{"compound": "copper iron sulfide (CuFeS2)", "space_group": "P-4m2", "method": "r2SCAN", "bulk modulus B [GPa]": 84, "experiment": "CuFeS2 (chalcopyrite, tetragonal, I-42d): bulk modulus 77 GPa (300 K, high-pressure powder neutron diffraction)"}
{"compound": "Ru3ZnAl5", "space_group": "Fdd2", "method": "r2SCAN", "bulk modulus B [GPa]": 180}
{"compound": "Mg3SeS2", "space_group": "Cmcm", "method": "r2SCAN+rVV10", "bulk modulus B [GPa]": 76}
{"compound": "HgCd2TeSe2", "space_group": "Cmc21", "method": "r2SCAN+rVV10", "bulk modulus B [GPa]": 50}
{"compound": "NaNiVO4", "space_group": "P4122", "method": "r2SCAN", "bulk modulus B [GPa]": 134}
{"compound": "BiGa2O3F3", "space_group": "P31m", "method": "r2SCAN+rVV10", "bulk modulus B [GPa]": 80}
{"compound": "Fe9Co2Cu", "space_group": "P4/mmm", "method": "r2SCAN", "bulk modulus B [GPa]": 180}
{"compound": "CrTi2VN4", "space_group": "I-4m2", "method": "r2SCAN", "bulk modulus B [GPa]": 276}
{"compound": "VW3Hg", "space_group": "P4/nmm", "method": "r2SCAN", "bulk modulus B [GPa]": 176}
{"compound": "Sr3NiCu2", "space_group": "Cmcm", "method": "PBEsol", "bulk modulus B [GPa]": 31}
{"compound": "PdHf8Ge4Te8", "space_group": "P3m1", "method": "r2SCAN", "bulk modulus B [GPa]": 49}
{"compound": "Cs4NaSnWO3F9", "space_group": "P21/m", "method": "r2SCAN", "bulk modulus B [GPa]": 28}